First-principles data

When V6GaSb (space group Pm-3) is calculated with optB86b-vdW (remark: doubtful: it includes the strain energy of another functional's geometry), the formation energy from the elements is -0.18 eV/atom. When Hg2Cd4S3Se3 (space group P3m1) is calculated with r2SCAN, the formation energy from the elements is -0.59 eV/atom. We ran r2SCAN on LiCuS (space group F-43m) and found that its formation energy from the elements is -0.87 eV/atom. When InGa2N2As (space group Imm2) is calculated with PBEsol, the formation energy from the elements is -0.11 eV/atom. We ran PBEsol on CdHg3S3Te (space group Pmn2_1) and found that its formation energy from the elements is -0.27 eV/atom. We ran PBEsol on In3GaN4 (space group Pm) and found that its formation energy from the elements is -0.11 eV/atom. We ran r2SCAN on Cu3Ni (space group Fm-3m) and found that its formation energy from the elements is 0.05 eV/atom. When CaMgS2 (space group R-3m) is calculated with RPA@r2SCAN, the formation energy from the elements is -2.14 eV/atom. We ran r2SCAN+D3(BJ) on Sr2PdPtH8 (space group C2/m) and found that its formation energy from the elements is -0.55 eV/atom. We ran r2SCAN on dimagnesium germanide (space group P4/nmm) and found that its formation energy from the elements is -0.22 eV/atom. Experimentally, Mg2Ge (Fm-3m) has a formation enthalpy of -120 kJ/mol (most negative of the published measurements). When Mg5ZnS3Se3 (space group R3) is calculated with OFR2, the formation energy from the elements is -1.29 eV/atom. When Ag3Sb11 (space group Cm) is calculated with HSE06, the formation energy from the elements is 0.06 eV/atom. We ran HSE06 on Ta2SiGe (space group Cmmm) (remark: doubtful: it includes the strain energy of another functional's geometry) and found that its formation energy from the elements is -0.21 eV/atom. We ran LDA on InScAl3N5 (space group R3m) (remark: doubtful: it includes the strain energy of another functional's geometry) and found that its formation energy from the elements is -1.35 eV/atom. When V2NbMoC3 (space group R3m) is calculated with HSE06, the formation energy from the elements is -0.41 eV/atom. When WNbCSn (space group P-3m1) is calculated with HSE06 (remark: doubtful: it includes the strain energy of another functional's geometry), the formation energy from the elements is -0.11 eV/atom.